Computed values

Pd-Au compound Pd4Au5 in I4/mmm, no. 139
functional: HSE03
calculated band gap: 0.0 eV

zirconium palladium germanide Zr2PdGe2 in P4/mbm, no. 127, neutral interstitial boron (B_i), 30-atom supercell
functional: r2SCAN
largest shift of a host atom: 0.185 Å

(100) dicopper oxide surface in Cmcm, no. 63, slab thickness = 11.0 Å
functional: r2SCAN
calculated band gap: 1.0 eV
experiment: bulk Cu2O (cuprite, Pn-3m): band gap = 2.06 eV

aluminum orthovanadate in F-43m, no. 216, aluminum-site germanium (Ge_Al), 25% Ge doping
functional: r2SCAN
lattice constant a: 7.977 Å
mean distance from the doped site to its 4 nearest neighbours: 1.727 Å
change in volume per atom: 1.042 %

(100) Al6AsSb5 surface in C2, no. 5, slab thickness = 19.3 Å
functional: r2SCAN
surface energy: 0.6 J/m2

MgBrAt in C2/m, no. 12, 2D slab, 1L nanosheet
functional: optPBE-vdW
electron affinity: 2.9 eV

TiHfCN in P4mm, no. 99, carbon-site oxygen (O_C) (site 1 of 3), sublattice concentration 1/12
functional: r2SCAN
substitution energy: -3.5 eV

InAl3As3Sb in Pm, no. 6, neutral arsenic vacancy (V_As) (next to 4 Al), 32-atom supercell
functional: PBEsol
remark: doubtful: the moment doesn't fit the electron count, so bands are partly filled on this k-mesh
net spin moment of the cell: 0.558 μB
largest spin moment on one atom: 0.059 μB

TaIr in P4/mmm
functional: PBEsol
volume: 16 Å³/atom
experiment: TaIr (Pmma): volume = 15.47 Å³/atom (diffraction)

yttrium copper sulfide YCuS2 in P2_12_12_1, no. 19
functional: PBEsol
calculated band gap: 1.0 eV

Hf-Nb-Mn-Co compound HfNbMnCo in F-43m, no. 216, neutral hafnium-on-manganese antisite defect (Hf_Mn), 32-atom supercell
functional: HSE06
net spin moment of the cell: 12.08 μB
largest spin moment on one atom: 1.771 μB

monazite-type CaSO4 in P21/c, Te substituting for S, 1 in 4
functional: HSE06
lattice constant a: 6.645 Å
lattice constant b: 7.057 Å
lattice constant c: 8.239 Å
mean distance from the doped site to its 4 nearest neighbours: 1.801 Å
change in volume per atom: 6.134 %

potassium scandium tantalum oxide K3ScTa2O9 in P-3m1, no. 164, tantalum-site zirconium (Zr_Ta), sublattice concentration 1/6
functional: r²SCAN+SOC
substitution energy: 1.8 eV

D019 Ni3In, indium-site gold (Au_In), sublattice concentration 1/6
functional: BEEF-vdW
remark: doubtful: it includes the strain energy of another functional's geometry
substitution energy: 0.9 eV

Ir-Pt-Ni compound IrPt3Ni3 in R-3, no. 148, (0001) slab, slab thickness = 8.6 Å
functional: r2SCAN
magnetic moment: 0.7 μB/atom

CdHg4SSe4 in Imm2, no. 44
functional: MS0
remark: doubtful: it includes the strain energy of another functional's geometry
formation energy: -0.3 eV/atom